First-principles data

According to PBE, LiLaRu2O6 (P4/mmm) (at 10 GPa) has a volume of 11.5 Å³/atom. According to SevenNet-0 (machine-learned potential), tetragonal ordered Ba0.5Sr0.5HfO3 (P4/mmm) ((100)-plane biaxial strain: +2%, cell clamped out of plane) has an energy relative to the unstrained cell of 13.44 meV/atom and a mean in-plane stress, positive in tension of 6.850 GPa. At the PBE level, monoclinic Ni4Fe (C2/m) (+0.8% strain applied along the [100] axis) shows a computed band gap of 0.00 eV. According to HSEsol, tetragonal magnesium tin nitride (P-4m2) has a computed band gap of 1.80 eV. Experiment gives MgSnN2 (alloy, Fm-3m) a band gap of 2.3 eV.